Simulation summary

When Ca2Sn [Pnma] is calculated with r²SCAN, the volume per atom is 32 Å3/atom.

When In2Ga2SeTe3 [Fmm2] is calculated with GGA-PBE, the volume per atom is 30 Å3/atom.

When Mn [Im-3m] is calculated with GGA-PBE (remark: doubtful), the total magnetic moment per atom is 0.8 μB/atom.

When Mg4H7F [Amm2] (ε_[010] = -0.5%, uniaxial) is calculated with GGA-PBE, the computed minimum direct energy gap is 4.806 eV.

We ran LDA on a two-dimensional structure of SnGeSb4Te8 (+4% in-plane biaxial strain) (remark: doubtful: the gap is so narrow that the bands may be inverted) and found that its average electron effective mass is 0.10 mₑ.

We ran r2SCAN+D3(BJ) on CuAlSn [I4mm] and found that its DOS near EF (about ±0.2 eV) is 0.355 states/eV per atom and its Fermi velocity averaged over the Fermi surface is 12.31 10⁵ m/s.

We ran HSE03 on ordered Sn0.5Ge0.5Te [P2/m] (ordered, space group P2/m) and found that its computed bandgap energy is 0.0 eV.

We ran HSE03 on NaMnO2 [P-1] (+1% uniaxial strain along [001], other dimensions held) and found that its total magnetic moment per atom is 0.0 μB/atom.

We ran LDA on NbSnS2Se2 [P2/m] and found that its volume per atom is 22 Å3/atom.

When trigonal Te [P3221] is calculated with LDA, the volume per atom is 32 Å3/atom. Measurements on Te (P3221) find a volume of 33.99 Å³/atom (diffraction).

When TiVO4 [Cmmm] (ε_[010] = -3%, uniaxial) is calculated with GGA-PBE, the total magnetic moment per atom is 0.2 μB/atom.

When TlAlPAs [R3m] is calculated with PET-OMat-S (machine-learned potential), the volume per atom is 26 Å3/atom.